Simulation summary

Calculations on ordered In0.25Al0.75N [#8] (uniaxial strain ε = +1.5% along [010]) with GGA-PBEsol yield an average volume per atom of 11.7 Å3/atom.

Calculations on a two-dimensional structure of TlI with PBE0@PBE yield an ionization energy of 6.13 eV.

Calculations on hcp Ag (hexagonal close-packed starting structure) with r²SCAN yield a compression modulus of 107 GPa. Measurements on Ag (Fm-3m) find a bulk modulus of 101 GPa.

Calculations on Fe3CoPd3 [#44] (in the Fe3CoNi3 lattice) with GGA-PBEsol yield an average nearest-neighbor distance of 2.428 Å and a ⟨d_NN⟩ (Pd site, 12-fold coordination) of 2.496 Å.

Calculations on PtCo2Ni [#123] with MACE-MPA-0 (machine-learned potential) yield an average volume per atom of 12.3 Å3/atom.

With GGA-PBEsol, we obtain for YScIn2N4 [#6] (+1.5% (001) biaxial strain) an average volume per atom of 12.9 Å3/atom.

With GGA-PBEsol, we obtain for anatase TiO2 [#141] (uniaxial strain ε = -1.2% along [001]) an a-axis length of 3.786 Å, a c-axis lattice parameter of 9.438 Å, a ρ of 3.921 g/cm^3, an average nearest-neighbor distance of 1.932 Å, a minimum first-shell distance around O of 1.932 Å and a distance from O to its farthest first-shell neighbor of 1.974 Å. Measurements on unstrained TiO2 (I41/amd) find a = 3.872, c = 9.616 Å (diffraction). Measurements on unstrained TiO2 (anatase, I41/amd) find a density of 3.8 g/cm³.

Calculations on CuPt-ordered InAlP2 [R3m] with r²SCAN yield a theoretical VBM–CBM gap of 1.68 eV. In the lab, Al0.5In0.5P (alloy, F-43m) shows a smallest direct gap of 2.61 eV (film, 6e+17 carriers per cm³, p-type cladding layer in laser structure, photoreflectance).

With PBE+D3(BJ), we obtain for NbPBr [#187] (+1.5% (0001) biaxial strain) an a-axis length of 3.311 Å, a c-axis lattice parameter of 12.45 Å, a ρ of 5.726 g/cm^3, an average nearest-neighbor distance of 2.583 Å, a minimum first-shell distance around P of 2.506 Å and a distance from P to its farthest first-shell neighbor of 2.506 Å.

With GGA-PBE, we obtain for MgAl2ZrO6 [#155] (under 4.5 GPa pressure) an a-axis length of 5.116 Å, a c-axis lattice parameter of 12.51 Å, a ρ of 4.664 g/cm^3, an average nearest-neighbor distance of 1.910 Å, a minimum first-shell distance around O of 1.875 Å and a distance from O to its farthest first-shell neighbor of 2.011 Å.

With SCAN, we obtain for Si4N4SO [#8] a conduction-band effective mass of 0.78 m₀.

Calculations on RuRhAl [Pmmm] with SevenNet-0 (machine-learned potential) yield a lowest optical-branch frequency at the BZ center (negative for an imaginary mode) of -136.8 cm-1.

Calculations on SrGa2 [#191] (uniaxial strain ε = -0.8% along [1-100]) with PET-OMAD-S (machine-learned potential) (remark: without LO-TO splitting) yield a highest Γ-point phonon frequency of 228 cm-1.

Calculations on Ge4S5TeSe2 [#8] with GGA-PBEsol yield an E_f of -0.19 eV/atom.

Calculations on TiTa2NbC4 [#65] with LDA yield a theoretical VBM–CBM gap of 0.00 eV.

With GGA-PBEsol, we obtain for GeSi3O8 [Cmmm] (+2.4% biaxial strain in the (001) plane) a theoretical smallest direct gap of 3.587 eV.

With MACE-MPA-0 (machine-learned potential), we obtain for TaMnB4 [#160] a compression modulus of 271 GPa.

Calculations on Cd2HgZn3S6 [#156] with MACE-MPA-0+D3(BJ) (machine-learned potential) (remark: without LO-TO splitting) yield a highest Γ-point phonon frequency of 320 cm-1.

With GGA-PBE, we obtain for β-pyrochlore CsW2O6 (+2% biaxial strain in (001), no Poisson relaxation) a density of states N(E) averaged over approximately E_F ± 0.4 eV of 0.504 states/eV per atom, a ΔE vs. the undeformed cell of 10.59 meV per atom and a mean in-plane stress σ_∥ (positive = tensile) of 5.524 GPa.

Calculations on Al3Zn [#221] with GGA-PBE yield a density of states N(E) averaged over approximately E_F ± 0.2 eV of 0.364 states/eV per atom and an average Fermi velocity of 14.43 10⁵ m/s.

With GGA-PBE, we obtain for Ga2AlP2As [#156] (-3.6% (0001) biaxial strain) an average volume per atom of 20.6 Å3/atom.

Calculations on HfZrSnSe6 [#156] with SevenNet-0 (machine-learned potential) yield an E_f of -0.89 eV/atom.

With GFN1-xTB (tight binding), we obtain for ordered Si0.25Ge0.75 [#187] a lowest optical-branch frequency at the BZ center (negative for an imaginary mode) of 44.16 cm-1.

Calculations on Hf3Nb2Cr3N8 [#6] (+3% (100) biaxial strain) with GGA-PBEsol yield a theoretical VBM–CBM gap of 0.00 eV.

With PET-OMat-S (machine-learned potential), we obtain for C15 SrPt2 an average volume per atom of 20.4 Å3/atom.

With GGA-PBE, we obtain for YAg [#63] a density of states N(E) averaged over approximately E_F ± 0.2 eV of 0.888 states/eV per atom and an average Fermi velocity of 3.308 10⁵ m/s.

Calculations on a two-dimensional structure of GeBiSbTe4 with HSE06 (remark: doubtful) yield an ionization energy of 5.42 eV.

Calculations on La2YTi3O9 [#123] with r²SCAN yield a density of states N(E) averaged over approximately E_F ± 0.4 eV of 0.402 states/eV per atom.

With GGA-PBE, we obtain for RuCo2Cu [Cm] (-3% biaxial strain in the (100) plane) an average volume per atom of 11.5 Å3/atom.

Calculations on ordered Ta0.5Nb0.5C [#166] with PW91 yield a density of states N(E) averaged over approximately E_F ± 0.4 eV of 0.336 states/eV per atom.

With GGA-PBEsol, we obtain for MgZn4Se5 [R3m] an E_f of -0.77 eV/atom.

Calculations on WSiO4 [#216] (under 1.5 GPa pressure) with GGA-PBEsol yield a ρ of 3.514 g/cm^3 and an average nearest-neighbor distance of 1.655 Å.